Computed values

In2SeS [P63mc], sheet, 1 layer
functional: PW91
remark: doubtful
E_vac − E_VBM: 6.17 eV

TiO2 (010) surface [Pnma], 3.8 Å thin film
functional: PBE
E_vac − E_VBM: 7.81 eV
experimental value: TiO2 (phase not stated): ionisation energy 7.3 eV

WMoS2Se2 [Cm], sheet, 1 layer
functional: HSE06@PBE
E_vac − E_VBM: 5.65 eV

Janus SnSSe, 2D sheet, 5L
functional: r²SCAN+D3(BJ)
remark: doubtful
E_vac − E_VBM: 5.54 eV

InGa2Sb2As (11-20) surface [P3m1], 6.5 Å thin film
functional: PBE
E_vac − E_VBM: 4.59 eV

AgAlO2 (010) surface [Pna21], 10.3 Å thin film
functional: HSE06@PBE
E_vac − E_VBM: 7.11 eV

ordered GaSe0.5S0.5 [P-3m1], 2D sheet, 1 layer thick
functional: HSE06@PBE
remark: doubtful
E_vac − E_VBM: 6.68 eV

ordered GeS0.5Se0.5 [P21/m], 2D sheet, 2L
functional: HSE06@PBE
E_vac − E_VBM: 4.94 eV
experimental value: GeS0.5Se0.5 (alloy, Pnma): ionisation energy 5.6 eV (XPS)

CuPt-ordered In0.5Ga0.5P (11-20) surface [R3m], 8.0 Å thin film
functional: HSE06@PBE
E_vac − E_VBM: 5.70 eV

WSSe [R3m], 2D sheet, 3L
functional: r²SCAN+rVV10
remark: doubtful
E_vac − E_VBM: 5.79 eV

SiO2 (110) surface [I-4], 18.8 Å thin film
functional: HSE06@PBE
E_vac − E_VBM: 9.50 eV
experimental value: SiO2 (amorphous): ionisation energy 9.4 eV

gamma-Y2Si2O7 (010) surface [P21/c], 5.4 Å thin film
functional: rev-vdW-DF2
E_vac − E_VBM: 6.50 eV

ordered Sb2Se2.5S0.5, 2D sheet
functional: LDA
E_vac − E_VBM: 5.28 eV

Ni3Cl5Br [Cm], 2D sheet, 1 layer thick
functional: rev-vdW-DF2
remark: doubtful
E_vac − E_VBM: 6.50 eV

Li4AgCl5 (100) surface [I4/mmm], 3.7 Å thin film
functional: PBE
E_vac − E_VBM: 6.38 eV

HgTe, (110) slab, thickness ≈ 12 Å, Se substituted for the outermost Te
functional: revTPSS
E_vac − E_VBM: 5.08 eV